DFT results

crystal	space group	system	experiment	theory	remark	largest spin moment on one atom [μB]
TiVCoAl (110)	F-43m	10.5 Å film	-	r²SCAN	-	2.370
RbK2Mn2F7	I4/mmm	-	-	WC	not the ground state	4.594
L12 FePd3	Pm-3m	Pd-site Ru, 1 in 24	-	r²SCAN	-	3.471
Rb2LiVF6	Fm-3m	-	-	HSE03	-	1.867
double perovskite Ba2HoSbO6	-	-	-	GGA-PBEsol	not the ground state	3.834
CaMnF6	Fm-3m	-	-	GGA-PBEsol	-	2.667
calcite-type FeBO3	R-3c	-	ordered moment 4.7 μB (for Fe, at 77 K)	r2SCAN+rVV10	-	3.921
RbGeVCl6 (11-20)	P312	13.0 Å film	-	HSE06	-	1.821
MnGa2O4 (010)	C2/m	4.5 Å film	-	GGA-PBEsol	not the ground state	4.093
wolframite-type FeVO4	P2/c	(001) surface, 7.1 Å film	-	PBEsol+U	not the ground state	4.185
CaI2	R-3m	I-site S, 1 in 24	-	LDA	doubtful: differences from other cells or methods may come from unequal k-meshes, smearings or other settings	0.731
PrIrGe	Pnma	(010) surface, 4.4 Å film	-	GGA-PBEsol	doubtful: the result may have an error that comes from the set-up or the analysis	2.105
Co2Ge3O8	C2/m	-	-	r2SCAN+rVV10	-	2.590
FeBi2F8	C2/m	-	-	SOGGA11	-	3.669
kagome-staircase Ni3V2O8	-	Ni-site Pd (site 1 of 2), 1 in 6	-	r²SCAN	-	1.648
V2MnBr6	C2/m	free-standing 2D crystal, 1 layer	-	r²SCAN	not the ground state	4.526